HSE06 hybrid DFT predicts that Ge3Si3N8 in Pm has a calculated largest E<sub>g</sub> near the Fermi energy of 5.148 eV and a calculated gap between the highest occupied and lowest unoccupied levels of 5.148 eV. EAM (force field) gives an Au<sub>2</sub>CuPt<sub>3</sub>(100) slab in C2/m, no. 12 (8.5 Å thick film) a surface energy γ of 1.9 J/m2. DFT (PBEsol) gives a neutral vacancy on the Sb sublattice (site 1 of 4) in Al<sub>2</sub>GaSb<sub>3</sub> in Cm, no. 8 (periodic cell with 36 atoms) an average nearest-neighbor outward relaxation at the defect site of -0.313 Å and a maximum atomic displacement in the host lattice of 0.821 Å. revPBE gives the (110) surface of zinc-blende GaP in F-43m (11.7 Å film) a VBM depth below vacuum of 5.3 eV. As measured, it has an ionisation energy of 6.01 eV ((110) face). DFT-LDA gives a sheet of α-GeSe in Pnma (3 layers) a calculated bandgap of 0.8 eV. Experiment gives GeSe (Pnma) a band gap of 1.26 eV (nanostructure, 4 layers, diffuse reflectance). DFT (PBE) predicts that B2 AlIr (remark: doubtful) has a density of states N(E) averaged over approximately E<sub>F</sub> ± 0.2 eV of 0.233 states/eV per atom. DFT (PBE) predicts that a neutral Sc-on-Y antisite in O<sub>3</sub>ScY in R3c, no. 161 (periodic cell with 30 atoms) has a calculated largest E<sub>g</sub> near the Fermi energy of 4.350 eV and a calculated gap between the highest occupied and lowest unoccupied levels of 4.350 eV. In the lab, O3ScY (amorphous) shows a band gap of 6.0 eV (film). HSE06 hybrid DFT gives As substituting for Se in wurtzite CdSe in P63mc (1 in 18) a calculated largest E<sub>g</sub> near the Fermi energy of 1.031 eV, a calculated gap between the highest occupied and lowest unoccupied levels of 0.221 eV and a largest local spin magnetic moment μ<sub>spin</sub> of 0.214 Bohr magnetons. Measurements on undoped CdSe (hexagonal, P63mc) find a band gap of 1.8 eV.